First-principles data

Compound  Space group  System  Method  Result  lab value
ordered RuGe0.5Si0.5  Fm-3m  -  HSE  calculated band gap 0.00 eV  RuGe0.5Si0.5 (alloy, P213): band gap = 0.2 eV (electrical transport)
Zr-Ni-Cu compound ZrNi2Cu  I4/mmm  (100) facet, 5.7-Å-thick slab  EAM (force field)  surface energy 2.18 J/m2  -
iron arsenide (Fe3As)  P63/mmc  (10-10) facet, 8.7-Å-thick slab  mBEEF  density of states within about 0.2 eV of the Fermi level 0.567 states/eV per atom; spin polarisation near the Fermi level -10.99 %; largest spin moment on one atom 2.743 μB  -
pyrite-type ZnO2  -  (001) facet, 9.8-Å-thick slab  WC  ionization potential 5.20 eV  -